formula  space group  case  functional  mean atomic volume [Å³/atom]  experiment
tetragonal Be3MgTe4  I-42m  -  r²SCAN  25.2  -
hexagonal Ti2Mg3LiB12  P6mm  -  r²SCAN  9.1  -
tetragonal Co16Zr3Lu5  P-4m2  -  r²SCAN  14.4  -
Rb10Cu2Cd3Sn3Sb2  Cmcm  -  r²SCAN  39.7  -
rhombohedral Hg6TeO6F6  R-3  -  r²SCAN  14.2  -
CdSiSb2  P-4m2  -  r²SCAN+rVV10  30.1  -
Sr2Ca4SnGeS8  Cm  -  r²SCAN+rVV10  24.2  -
monoclinic Nb3Ta3O10F8  Cm  -  r²SCAN  15.5  -
rhombohedral Zr4LiS7  R3m  -  r²SCAN+rVV10  20.2  -
β-AuSe  C2/m  -  optB86b-vdW  23.2  volume = 23.02 Å³/atom (diffraction)
tetragonal InNaGeSe4  I-4  -  r²SCAN+rVV10  27.5  -
trigonal Mo2TiC3  P-3m1  -  r²SCAN  10.2  -
NaLiBaMgP2  Pmc21  -  r²SCAN  22.8  -
YAg3Se3  P1  -  r²SCAN+rVV10  22.9  -
CaAl3NOF12  R3m  -  r²SCAN+rVV10  14.7  -
tetragonal TaSiAs  P4/nmm  -  r²SCAN  16.1  volume = 16.03 Å³/atom (diffraction)
TiS  I41md  -  r²SCAN  14.8  TiS (R-3m): volume = 14.86 Å³/atom (diffraction)
rhombohedral AlRhSi6  R-3  -  r²SCAN  16.2  -
rhombohedral Ra6YAcB6O18  R-3  -  PBE0  15.8  -
rhombohedral Ir3Os2  R-3m  -  r²SCAN  14.1  -
tetragonal Be3Co4Ti  P4/mmm  -  GGA-PBEsol  9.5  -
tetragonal AlInP2  I-42d  -  r²SCAN+rVV10  22.8  -
tetragonal HgBeSi2As4  I-4  -  HSEsol  20.8  -
CeHfTaO6  P312  -  HSE  14.1  -
tetragonal Cd3HgMg4  I4/mmm  -  r²SCAN  20.7  -
rhombohedral Bi2Sn2Ca7  R-3m  -  r²SCAN  35.6  -
rhombohedral ReMo3K2O12  R-3m  -  r²SCAN  12.6  -
A15 Ta3Sb  -  -  GGA-PBEsol  18.0  volume = 18.24 Å³/atom (diffraction)
rhombohedral Ga2CuLi4  R-3m  -  r²SCAN  14.2  -
tetragonal HfLuN2  P4/nmm  spin-paired calculation  r²SCAN  12.3  -
monoclinic ScY2Cs3Se3S3  Cm  -  r²SCAN  29.8  -
SrCdO2  R-3m  -  r²SCAN  14.8  -